DFT results

Compound  Space group  Case  Method  Remark  Result  experimental value
cubic perovskite NdNiO3  -  -  PET-OMat-S (machine-learned potential)  not the ground state  shear modulus (Hill average) 93.20 GPa; Young's modulus (Hill average) 234.9 GPa; highest zone-centre vibration of the computed cell 659.3 cm⁻¹; Poisson's ratio (Hill average) 0.260; longitudinal speed of sound in a polycrystal 6.205 km/s; transverse speed of sound in a polycrystal 3.532 km/s  -
CrPtSe4  P2/m, #10  -  LDA  -  calculated band gap 0.0 eV  -
MoN  P63/mmc, #194  -  BLYP  -  density of states within about 0.2 eV of the Fermi level 0.435 states/eV per atom; energy relative to the P63mc structure 22.11 meV/atom  -
CoAuGe2  Pmn21, #31  -4.5% uniaxial strain along [100]  GGA-PBE  -  lattice constant a 3.477 Å; lattice constant b 5.899 Å; lattice constant c 6.224 Å; density 10.44 g/cm³; mean distance to the nearest neighbour 2.446 Å; shortest distance from Au to its first shell of neighbours 2.498 Å  -
CdS  P63mc, #186  on the lattice of CdSe  GGA-PBEsol  -  hole mass (harmonic mean over directions) 0.290 m_e  unstrained CdS (P63mc): hole mass = 0.8 m_e (300 K)
ordered ScTa0.5Nb0.5O4  P2, #3  +6.75% shear strain between [010] and [100]  r²SCAN  -  energy relative to the unstrained cell 12.31 meV/atom; shear stress 4.987 GPa  -
KLaSn2O6  P4/mmm, #123  -  GGA-PBEsol  doubtful  hole mass (harmonic mean over directions) 1.868 m_e  -
GeTi2O6  C2, #5  -  GGA-PBEsol  doubtful  calculated smallest direct gap 3.867 eV  -
Cu  Fm-3m  -  GGA-PBE  -  volume 12 Å³ per atom  volume = 11.60 Å³/atom (diffraction)
ZrVSiGe  Pm, #6  -  GGA-PBEsol  -  formation energy -0.5 eV per atom  -
FePtNi6  Fm-3m, #225  -2% biaxial strain in the (111) plane  MACE-MPA-0 (machine-learned potential)  -  volume 11 Å³ per atom  -
ordered Ba0.5Ca0.5ZrO3  I-42m, #121  -  MACE-MPA-0+D3(BJ) (machine-learned potential)  -  formation energy -3.4 eV per atom  -
B1 NaBr  -  -1.2% biaxial strain in the (001) plane  r²SCAN+rVV10  doubtful; without LO-TO splitting  highest zone-center phonon 198 cm⁻¹  NaBr (Fm-3m): highest zone-centre phonon = 135 cm⁻¹ (film, far-infrared transmission)
BaSnS2  R-3m, #166  on the lattice of PbSnS2  PET-OMat-S (machine-learned potential)  without LO-TO splitting  highest zone-center phonon 233 cm⁻¹  -
Ni3Cd3Te4  Pm, #6  -2.4% biaxial strain in the (010) plane, other dimensions held  GGA-PBE  -  density of states within about 0.2 eV of the Fermi level 0.473 states/eV per atom  -
Tl2OsCl3Br3  Fmm2, #42  +2.4% biaxial strain in the (001) plane  SevenNet-l3i5 (machine-learned potential)  -  volume 31 Å³ per atom  -
Al2B4N5P  P3m1  -  LDA  -  density of states within about 0.4 eV of the Fermi level 0.197 states/eV per atom  -
ordered Cd0.2Zn0.8S0.8Se0.2  R3m, #160  -2.4% uniaxial strain along [11-20]  Stillinger-Weber (force field)  -  volume 21 Å³ per atom  -
ordered BaZr0.5Ti0.5O3  Fm-3m, #225  -  GGA-PBEsol  without LO-TO splitting  highest zone-center phonon 780 cm⁻¹  -
CsRbHfI6  F-43m  -  PET-OMat-S (machine-learned potential)  -  volume 47 Å³ per atom  -
BiPSeTe2  R3m  -  PET-OMat-S+D3(BJ) (machine-learned potential)  -  bulk modulus 45 GPa  -
ordered Ba0.5Ca0.5TiO3  P4mm, #99  -  GGA-PBE  without LO-TO splitting  highest zone-center phonon 830 cm⁻¹  -
WMoS4  P-6m2  -  GW (G₀W₀@LDA)  -  calculated band gap 1.2 eV  WMoS4 (alloy, P63/mmc): band gap = 1.4 eV (photoluminescence at ambient conditions)
Pb2ZnI6  P3m1  -  PBE+D3(BJ)  -  hole mass (harmonic mean over directions) 0.642 m_e  -
Cs2AgGaCl6  P-3m1, #164  +0.8% uniaxial strain along [0001]  SevenNet-l3i5+D3(BJ) (machine-learned potential)  -  energy relative to the unstrained cell 0.198 meV/atom; uniaxial stress, positive in tension 0.272 GPa  -
LaOH  Fddd  at 9 GPa  HSE06  -  calculated band gap 3.1 eV  -
FeTaF6  P42/mcm  -  PBE+U  -  volume 13 Å³ per atom  -
ordered CaGeSe1.5Te1.5  Cm, #8  -  vdW-DF-cx  doubtful: it includes the strain energy of another functional's geometry  formation energy -0.7 eV per atom  -
Ir2GaSb  P-6m2, #187  -  PET-OMAD-S (machine-learned potential)  -  formation energy -0.2 eV per atom  -
SrAl2HfO6  I-42m, #121  -  r²SCAN  -  electron effective mass 1.11 electron masses  -
PtTe2  -  two-dimensional structure  GGA-PBE  -  electron affinity 4.1 eV  -
HfSeO  -  sheet  rSCAN  doubtful  ionization energy 3.9 eV  -